Simulation summary

Q: What does PBEsol give for neutral H_i in RhNiAs [#129] (cell size N_atoms = 24)?
A: The density of states within about 0.4 eV of the Fermi level is 0.265 states/eV per atom.

Q: What does PBE+D3(BJ) give for Cl_Se (site 1 of 2) in Bi3Te2Se [#156] (on 1 of 6 sublattice sites)?
A: The lattice constant a is 4.396 Å, the lattice constant c is 23.12 Å, the mean distance from the doped site to its 3 nearest neighbours is 2.991 Å and the change in volume per atom is 1.002 %.

Q: What does HSE06@PBE give for a free-standing 2D crystal of 4H-SnS2 (2 ML)?
A: The calculated smallest direct gap is 2.467 eV.
In the lab, bulk SnS2 (P-3m1) shows a smallest direct gap of 2.88 eV (optical measurement).

Q: What does LDA (VWN) give for Ru2Al3 (001) [#139] (film thickness 21.5 Å) (remark: doubtful)?
A: The density of states within about 0.2 eV of the Fermi level is 0.240 states/eV per atom.